{"compound": "half-Heusler MgAuSn", "space_group": "F-43m", "method": "r2SCAN", "G [GPa]": 32, "elastic modulus (E) [GPa]": 85}
{"compound": "C1 Hf4 N3", "space_group": "No. 166", "method": "r²SCAN+rVV10", "elongation of the equilibrium morphology": 1, "particle flatness (Wulff model)": 1.02, "area-averaged γ of the equilibrium crystal shape (ECS) [J/m^2]": 2.10, "formation energy E_f of 5 nm NPs [eV per atom]": -1.576, "particle sphericity from the Wulff construction": 0.84}
{"compound": "Al2 Ga1 Zr1", "space_group": "No. 139", "method": "r2SCAN", "bulk modulus B [GPa]": 111}
{"compound": "Al1 Co1 Mn2(110) surface", "space_group": "No. 216", "method": "RPBE", "C adsorption energy (RPBE) [eV]": 1.478, "E_ads of CH3 (RPBE) [eV]": 0.47, "RPBE adsorption energy of C relative to that of CH3 [eV]": 1.01}
{"compound": "Nb3Te4", "space_group": "P63/m", "method": "r²SCAN+rVV10", "volumetric mass density [g/cm³]": 7.20, "energy relative to competing phases [meV per atom]": -33, "atomization energy per atom [eV per atom]": 4.89, "N(EF) [per eV per atom]": 0.48}
{"compound": "Ruddlesden–Popper Ba3Zr2O7", "method": "HSE06 with spin-orbit coupling where it matters, over all directions", "electron effective mass [m₀]": 0.54}
{"compound": "O6 S1 Sr3", "space_group": "No. 148", "method": "r2SCAN", "elongation of the equilibrium morphology": 1.21, "particle flatness (Wulff model)": 1, "proportion of the equilibrium particle surface occupied by the dominant facet type [%]": 38, "area-averaged γ of the equilibrium crystal shape (ECS) [J/m^2]": 0.59, "formation energy E_f of 5 nm NPs [eV per atom]": -2.284, "particle sphericity from the Wulff construction": 0.93}
{"compound": "ordered PbZr0.625Ti0.375O3", "space_group": "No. 6", "system": "Ni substituting for Zr", "method": "the study of a defect (r²SCAN, against HSE06's band edges)", "defect formation energy at mid-gap under the most favorable growth conditions [eV]": -0.09}
{"compound": "Cu1 In4 La1", "space_group": "No. 63", "method": "r2SCAN", "G [GPa]": 28, "elastic modulus (E) [GPa]": 73}
{"compound": "Ca1 Mg1 P2 Sr1", "space_group": "No. 36", "system": "La substituting for Ca", "method": "a hydrogen-like model (on r²SCAN's band mass)", "remark": "a hydrogen-like estimate", "donor level below the CBM [eV]": 0.02, "trap depth of the deepest defect level, relative to the nearest band edge [eV]": 0.02}
{"compound": "Ag3 C6 K1 Mn1 N6", "space_group": "No. 149", "system": "H interstitial", "method": "r2SCAN", "binding energy of a single interstitial H atom [eV]": -1.50, "volume occupied by a single inserted H atom [Å^3]": -6.4, "change in total magnetization of the cell upon insertion of one H atom [μ_B]": 1}
{"compound": "As12 Rh4 Sr1", "space_group": "No. 204", "method": "r2SCAN", "volumetric mass density [g/cm³]": 7.29, "energy relative to competing phases [meV per atom]": 47, "atomization energy per atom [eV per atom]": 3.97, "N(EF) [per eV per atom]": 0.54}
{"compound": "Br4 Rb2 Sr1", "space_group": "No. 55", "method": "an estimate of Ce³⁺'s light (r²SCAN+U ΔSCF and a learned potential's force constants, scaled to measurement)", "predicted energy of the 5d–4f luminescence of Ce³⁺ [eV]": 3.37}
{"compound": "Al1 Ga2 N3", "space_group": "No. 44", "system": "neutral vacant Ga site", "method": "r²SCAN with the RPA's correction", "RPA-corrected E_f(V_Ga) [eV]": 8.12}
{"compound": "As3 Ga4 N1", "space_group": "No. 215", "method": "r²SCAN+rVV10", "elongation of the equilibrium morphology": 1, "particle flatness (Wulff model)": 1, "proportion of the equilibrium particle surface occupied by the dominant facet type [%]": 100, "area-averaged γ of the equilibrium crystal shape (ECS) [J/m^2]": 0.69, "formation energy E_f of 5 nm NPs [eV per atom]": -0.180, "particle sphericity from the Wulff construction": 0.91}
{"compound": "B1 Ba1 F1 O3 Zn1", "space_group": "No. 174", "method": "r2SCAN", "G [GPa]": 32, "elastic modulus (E) [GPa]": 86}